First-principles data

An Au(Cu) center in NiCuAl2 (space group P4/mmm, No. 123) (x_Au = 25%) was studied in DFT (PBEsol), where its lattice constant a equals 2.903 Å, its lattice constant c equals 6.008 Å, its mean distance from the doped site to its 8 nearest neighbours equals 2.648 Å and its change in volume per atom equals 3.152 %.
Within DFT (r2SCAN), a Sb(Ta) center (site 3 of 3) in TaMoCN (space group P3m1, No. 156) (x_Sb = 16.7%) is found to have a lattice constant a of 2.969 Å, a lattice constant c of 17.74 Å and a change in volume per atom of 5.570 %.
Sb substituting for Ge in HfGe2TiO8 (space group Cmmm) (1 in 4) was studied in DFT (PBE), where its lattice constant a equals 6.571 Å, its lattice constant b equals 6.659 Å, its lattice constant c equals 6.082 Å, its mean distance from the doped site to its 6 nearest neighbours equals 2.044 Å and its change in volume per atom equals 3.760 %.
O substituting for F (5-fold site) in CsAgF3 perovskite (space group I4/mcm) (8.33% O) was studied in DFT (PBE), where its lattice constant a equals 6.363 Å, its lattice constant c equals 9.397 Å, its mean distance from the doped site to its nearest neighbour equals 2.036 Å and its change in volume per atom equals 0.703 %.
Within DFT (r2SCAN), SnGeSeTe (space group R3m, No. 160) is found to have a lattice constant a of 4.206 Å and a lattice constant c of 22.06 Å.
Within PBE+D3(BJ), NbWS4 (space group Pmmn, No. 59) is found to have a lattice constant a of 3.231 Å, a lattice constant b of 11.95 Å and a lattice constant c of 5.607 Å.
P substituting for Te (site 4 of 6) in BiSb3Te6 (space group R3m) (5.56% P) was studied in PBE+D3(BJ), where its lattice constant a equals 4.235 Å, its lattice constant c equals 59.74 Å, its mean distance from the doped site to its 3 nearest neighbours equals 2.655 Å and its change in volume per atom equals -2.100 %.
A Cl(Se) center in InGaSSe (space group P-6m2, No. 187) (substituted fraction x = 1/8) was studied in rVV10, where its lattice constant a equals 3.906 Å, its lattice constant c equals 16.18 Å, its mean distance from the doped site to its 3 nearest neighbours equals 2.615 Å and its change in volume per atom equals 0.122 %.
Within DFT (r2SCAN), a Ge(As) center (site 1 of 2) in ordered GaP0.2As0.8 (space group Cm, No. 8) (substituted fraction x = 1/12) is found to have a lattice constant a of 6.870 Å, a lattice constant b of 19.91 Å, a lattice constant c of 3.968 Å, a mean distance from the doped site to its 4 nearest neighbours of 2.415 Å and a change in volume per atom of 0.073 %.
Within PBE+D3(BJ), WMoS3Se (space group Cm, No. 8) is found to have a lattice constant a of 25.20 Å, a lattice constant b of 3.183 Å, a lattice constant c of 5.509 Å and a β of the conventional cell of 102.5 °.
C15 CaNi2 (space group Fd-3m, No. 227) was studied in DFT (PBEsol), where its lattice constant a equals 7.070 Å. As measured, it has a = 7.252 Å (cubic Laves phase, powder XRD).
Within DFT (PBE), Cd3HgMgTe5 (space group Cm, No. 8) is found to have a lattice constant a of 8.089 Å, a lattice constant b of 4.681 Å, a lattice constant c of 19.20 Å, a density of 5.537 g/cm³, a mean distance to the nearest neighbour of 2.852 Å and a mean distance from Mg to its 4 nearest neighbours of 2.828 Å.
La7RuPdTe2 (space group Cm) was studied in DFT-LDA, where its lattice constant a equals 18.79 Å, its lattice constant b equals 4.004 Å and its lattice constant c equals 9.787 Å.
A Nb(Hf) center in ordered Hf0.25Zr0.75C (space group Pm-3m, No. 221) (substituted fraction x = 1/4) was studied in DFT (PBEsol), where its lattice constant a equals 4.643 Å, its mean distance from the doped site to its 6 nearest neighbours equals 2.288 Å and its change in volume per atom equals -0.748 %.
Within DFT (PBE), a C(N) center (site 1 of 3) in GaAl5N6 (space group P31m, No. 157) (substituted fraction x = 1/18) is found to have a lattice constant a of 5.468 Å, a lattice constant c of 5.058 Å, a mean distance from the doped site to its 4 nearest neighbours of 1.970 Å and a change in volume per atom of 0.958 %.
MgCdGa4O8 (space group F-43m, No. 216) was studied in DFT (PBEsol), where its lattice constant a equals 8.511 Å.
Within DFT (PBE), a N(O) center (next to 5 Mg and 1 Zn) in Mg5ZnO6 (space group C2/m, No. 12) (substituted fraction x = 1/12) is found to have a lattice constant a of 15.71 Å, a lattice constant b of 3.025 Å, a lattice constant c of 5.210 Å, a mean distance from the doped site to its 6 nearest neighbours of 2.143 Å and a change in volume per atom of 0.859 %.
Within DFT (PBEsol), Cu2CdSnO4 (space group P312, No. 149) is found to have a lattice constant a of 5.750 Å and a lattice constant c of 11.59 Å.
Within DFT (PBE), Cd3Hg3S3Te2Se (space group P31m, No. 157) is found to have a lattice constant a of 7.611 Å and a lattice constant c of 7.234 Å.
Within DFT (PBEsol), a S(As) center in Ga3NPAs (space group Cm, No. 8) (x_S = 25%) is found to have a lattice constant a of 12.16 Å, a lattice constant b of 3.694 Å, a lattice constant c of 5.139 Å, a mean distance from the doped site to its 4 nearest neighbours of 2.434 Å and a change in volume per atom of -0.294 %.
Within DFT (PBEsol), InGaZnO4 (space group Imma, No. 74) is found to have a lattice constant a of 6.048 Å, a lattice constant b of 6.187 Å, a lattice constant c of 8.656 Å, a density of 6.437 g/cm³, a mean distance to the nearest neighbour of 2.022 Å and a mean distance from In to its 6 nearest neighbours of 2.153 Å. When InGaZnO4 (R-3m) is measured, the density is 6.1 g/cm³ (single crystal, epitaxial film, X-ray reflectivity).
A Ge(Si) center in Ag2ZnSiO4 (space group Pc, No. 7) (substituted fraction x = 1/4) was studied in DFT (r2SCAN), where its lattice constant a equals 5.490 Å, its lattice constant b equals 5.489 Å, its lattice constant c equals 8.826 Å and its change in volume per atom equals 1.438 %.
Within DFT (PBEsol), Sc2Se2Te (space group I-4m2) is found to have a lattice constant a of 4.077 Å, a lattice constant c of 16.78 Å, a density of 4.471 g/cm³, a mean distance to the nearest neighbour of 2.637 Å and a shortest distance between two atoms of 2.541 Å.
inverse trirutile Fe2TeO6 was studied in DFT (PBEsol), where its lattice constant a equals 4.435 Å and its lattice constant c equals 8.986 Å. Experiment gives it a = 4.606, c = 9.092 Å (diffraction).
In2O3 (space group C2/m, No. 12) was studied in DFT (r2SCAN), where its lattice constant a equals 12.14 Å, its lattice constant b equals 3.313 Å, its lattice constant c equals 6.876 Å, its density equals 6.949 g/cm³, its mean distance to the nearest neighbour equals 2.090 Å and its β of the conventional cell equals 106.3 °. Experimentally, In2O3 (cubic, Ia-3) has a density of 7.18 g/cm³ (298 K).
Within DFT (PBE), a Fe(Cu) center (12-fold site) in cuprostibite (Cu2Sb) (substituted fraction x = 1/16) is found to have a lattice constant a of 4.035 Å, a lattice constant c of 6.132 Å, a mean distance from the doped site to its 12 nearest neighbours of 2.712 Å and a change in volume per atom of -0.215 %.
GaAlO3 (space group Cm, No. 8) was studied in DFT (PBEsol), where its lattice constant a equals 12.07 Å, its lattice constant b equals 2.983 Å, its lattice constant c equals 5.723 Å and its β of the conventional cell equals 103.8 °.
Within PBE+D3(BJ), Sn2PtS6 (space group P-3m1, No. 164) is found to have a lattice constant a of 3.632 Å and a lattice constant c of 16.42 Å.
Ag2CuAl2 (space group C2/m, No. 12) was studied in DFT (PBE), where its lattice constant a equals 8.832 Å, its lattice constant b equals 3.861 Å, its lattice constant c equals 6.362 Å, its density equals 7.073 g/cm³, its mean distance to the nearest neighbour equals 2.739 Å and its β of the conventional cell equals 133.8 °.
A Bi(Te) center in ordered GeS0.5Te0.5 (space group Pm, No. 6) (-1% biaxial strain in the (001) plane (indexed on the ordered cell), 1 in 8) was studied in DFT (PBEsol), where its lattice constant a equals 4.133 Å, its lattice constant b equals 3.924 Å, its lattice constant c equals 5.809 Å, its mean distance from the doped site to its 6 nearest neighbours equals 2.903 Å and its change in volume per atom equals 0.107 %.
Within DFT (PBE), AlB2-type ZrB2 is found to have a lattice constant a of 3.172 Å, a lattice constant c of 3.543 Å, a density of 6.071 g/cm³, a mean distance to the nearest neighbour of 2.070 Å and a mean distance from Zr to its 12 nearest neighbours of 2.548 Å. Experimentally, it has a = 3.169, c = 3.532 Å (C32) and a density of 6.2 g/cm³.
Within DFT (r2SCAN), LiBO2 (space group P2_1/c, No. 14) is found to have a lattice constant a of 5.835 Å, a lattice constant b of 4.357 Å, a lattice constant c of 6.369 Å, a density of 2.261 g/cm³, a mean distance to the nearest neighbour of 1.494 Å and a β of the conventional cell of 115.5 °. Experimentally, LiBO2 (P21/c) has a = 5.853, b = 4.346 Å (monoclinic, infinite BO2 chains, single crystal, P2_1/c setting, single-crystal XRD, on the paper's own axes) and a density of 2.18 g/cm³.